Calculated properties

Bi3SbS2Te4 (space group No. 1), neutral vacant Bi site (Va_{Bi}) (next to 4 S and 2 Te), 30-site supercell by HSE06+D3(BJ) (remark: doubtful: the k-mesh, or the interpolation on it, may be too coarse) → calculated width of the largest electronic gap close to EF 0.554 eV
Hg3ZnS2Se2 (space group No. 35), neutral Hg-on-Zn antisite (Hg_{Zn}), 32-site supercell by r2SCANh → calculated width of the largest electronic gap close to EF 0.500 eV, calculated energy separation between the highest filled and lowest empty states 0.500 eV
Al4As3Sb (space group Cm), Ga substituting for Al (site 3 of 6), 1 in 24 by SCAN0 → calculated width of the largest electronic gap close to EF 2.423 eV, calculated energy separation between the highest filled and lowest empty states 2.423 eV
Cd2Hg2SeTe3 (space group No. 6) by HSE06 → calculated width of the largest electronic gap close to EF 0.339 eV, calculated energy separation between the highest filled and lowest empty states 0.339 eV
ZnGaAlSe3Te (space group No. 1), As dopant on a Te site (As_{Te}), sublattice concentration 1/5 by DD-r2SCANH → calculated width of the largest electronic gap close to EF 1.684 eV, calculated energy separation between the highest filled and lowest empty states 1.684 eV, total magnetic moment per cell 1 μB, maximum local spin moment 0.440 μB
Ti3SnO8 (space group No. 3), As dopant on an O site (As_{O}) (site 2 of 4), sublattice concentration 1/16 by r²SCAN → calculated width of the largest electronic gap close to EF 1.068 eV, calculated energy separation between the highest filled and lowest empty states 0.000 eV
Cd6S4SeTe (space group R3), Hg substituting for Cd (next to 3 S and 1 Se), 1 in 12 by rMS-RPBEl → calculated width of the largest electronic gap close to EF 0.862 eV, calculated energy separation between the highest filled and lowest empty states 0.862 eV
Be2Cd2Zn3S7 (space group Cm), Ga substituting for Zn (site 3 of 3), 1 in 6 by HSE06 → calculated width of the largest electronic gap close to EF 2.451 eV, calculated energy separation between the highest filled and lowest empty states 0.000 eV
ScCr2AlO6 (space group No. 146), neutral Li interstitial (Li_{i}), 40-site supercell by HSE06 → calculated width of the largest electronic gap close to EF 1.451 eV, calculated energy separation between the highest filled and lowest empty states 0.995 eV, total magnetic moment per cell 23 μB, maximum local spin moment 2.877 μB
MgSnGe2O6 (space group R3), Bi substituting for Ge (site 2 of 2), 1 in 8 by HSE06 → calculated width of the largest electronic gap close to EF 2.699 eV, calculated energy separation between the highest filled and lowest empty states 0.000 eV, maximum local spin moment 0.111 μB
BaWN3 (space group No. 12), P dopant on a N site (P_{N}) (next to 1 N), sublattice concentration 1/18 by r²SCAN → calculated width of the largest electronic gap close to EF 1.383 eV, calculated energy separation between the highest filled and lowest empty states 1.383 eV
Mo5S3Se7 (space group No. 8), Te dopant on a S site (Te_{S}) (site 2 of 3), doped with 16.7% tellurium by HSE06+D3(BJ) → calculated width of the largest electronic gap close to EF 1.394 eV, calculated energy separation between the highest filled and lowest empty states 1.394 eV
cubic CaSiO3 perovskite (space group Pm-3m), Pd substituting for Si, 12.5% Pd by B1WC → calculated width of the largest electronic gap close to EF 3.040 eV, calculated energy separation between the highest filled and lowest empty states 2.817 eV
Al6PAs5 (space group P-4m2), neutral Al vacancy (site 2 of 3), 48-atom cell by AK13 (remark: doubtful: the cell, or its vacuum, may be too small for this result) → calculated width of the largest electronic gap close to EF 1.977 eV, calculated energy separation between the highest filled and lowest empty states 0.000 eV
SnGeS3 (space group No. 14), Bi dopant on a S site (Bi_{S}) (site 2 of 3), sublattice concentration 1/24 by r2SCAN+rVV10 → calculated width of the largest electronic gap close to EF 0.635 eV, calculated energy separation between the highest filled and lowest empty states 0.611 eV; vs measured: undoped SnGeS3 (P21/c): band gap 2.23 eV
PbTi3O7 (space group No. 11), Sb dopant on a Pb site (Sb_{Pb}), sublattice concentration 1/4 by PBEsol → calculated width of the largest electronic gap close to EF 2.136 eV, calculated energy separation between the highest filled and lowest empty states 0.000 eV
sillimanite (Al2SiO5) (space group No. 62), Fe dopant on a Si site (Fe_{Si}), sublattice concentration 1/4 by HSEsol → calculated width of the largest electronic gap close to EF 2.049 eV, calculated energy separation between the highest filled and lowest empty states 2.049 eV, total magnetic moment per cell 4 μB, maximum local spin moment 3.046 μB; vs measured: undoped Al2SiO5 (Pnma): band gap 9.1 eV (single crystal, XPS valence edge plus core-level electron energy loss onset)
scheelite lutetium vanadate, Ta dopant on a vanadium site (Ta_{V}), sublattice concentration 1/4 by DD-r2SCANH → calculated width of the largest electronic gap close to EF 4.902 eV, calculated energy separation between the highest filled and lowest empty states 4.902 eV; vs measured: undoped LuVO4 (I41/amd): band gap 3.79 eV (normal-incidence reflectance maximum)
Mg2Cd3S2Se3 (space group No. 8), Cu dopant on a Mg site (Cu_{Mg}) (next to 1 S and 3 Se), sublattice concentration 1/6 by r2SCAN+D3(BJ) → calculated width of the largest electronic gap close to EF 1.460 eV, calculated energy separation between the highest filled and lowest empty states 0.000 eV
SnGeSi2O8 (space group No. 10), neutral vacant O site (Va_{O}) (next to 2 Si), 48-site supercell by N12 → calculated width of the largest electronic gap close to EF 2.912 eV, calculated energy separation between the highest filled and lowest empty states 2.912 eV
Pb4Cd3S5Te2 (space group No. 1) by r²SCAN → calculated width of the largest electronic gap close to EF 1.054 eV, calculated energy separation between the highest filled and lowest empty states 1.054 eV
AlBNP (space group No. 26), neutral B-on-Al antisite (B_{Al}), 64-site supercell by HSE06 → calculated width of the largest electronic gap close to EF 1.688 eV, calculated energy separation between the highest filled and lowest empty states 1.688 eV
CaMg2MnSe4 (space group No. 69), As dopant on a Se site (As_{Se}) (next to 1 Ca, 4 Mg and 1 Mn), sublattice concentration 1/16 by HSE06 → calculated width of the largest electronic gap close to EF 0.992 eV, calculated energy separation between the highest filled and lowest empty states 0.657 eV, total magnetic moment per cell 1 μB, maximum local spin moment 4.563 μB
TlIn4I5 (space group No. 166), neutral vacant In site (Va_{In}) (site 1 of 2), 30-site supercell by HSE06 → calculated width of the largest electronic gap close to EF 1.928 eV, calculated energy separation between the highest filled and lowest empty states 0.000 eV